Calculated properties

[r2SCAN meta-GGA] Sn2Co3Ge2 (Immm): total magnetic moment per atom = 0.24 Bohr magnetons per atom
[r2SCAN+rVV10] cubic perovskite strontium ferrate(IV) (Pm-3m): total magnetic moment per atom = 0.78 Bohr magnetons per atom; vs measured: saturation moment per atom = 0.7 μB (in a saturating field, 4 K, pulsed-field magnetization along [111])
[r2SCAN meta-GGA] Ni2MnSc (P4/mmm): total magnetic moment per atom = 1.09 Bohr magnetons per atom
[HSE12] MgCdVO4 (Cm): total magnetic moment per atom = 0.14 Bohr magnetons per atom
[HSE06 hybrid DFT] Mn2Ge (P63/mmc): total magnetic moment per atom = 2.77 Bohr magnetons per atom
[HSE06 hybrid DFT] EuB2 (I4/mmm) (remark: not the ground state): total magnetic moment per atom = 2.30 Bohr magnetons per atom
[DFT-LDA] CsCl-type cobalt monosilicide (Pm-3m): total magnetic moment per atom = 0.09 Bohr magnetons per atom
[AM05] AlAgCo2 (P3m1), +2% strain along the [1-100] axis, no transverse cell relaxation: total magnetic moment per atom = 0.81 Bohr magnetons per atom
[HSE06 hybrid DFT] GaNiMo2 (F-43m), in the unit cell of Fe2NiGa: total magnetic moment per atom = 0.25 Bohr magnetons per atom
[r2SCAN meta-GGA] CoPt4 (I4/m): total magnetic moment per atom = 0.74 Bohr magnetons per atom
[HSEsol] ZnNi4Yb (F-43m) (remark: doubtful): total magnetic moment per atom = 0.23 Bohr magnetons per atom
[PBEsol+SOC] barium monoferrite (Fe2BaS4): total magnetic moment per atom = 0.00 Bohr magnetons per atom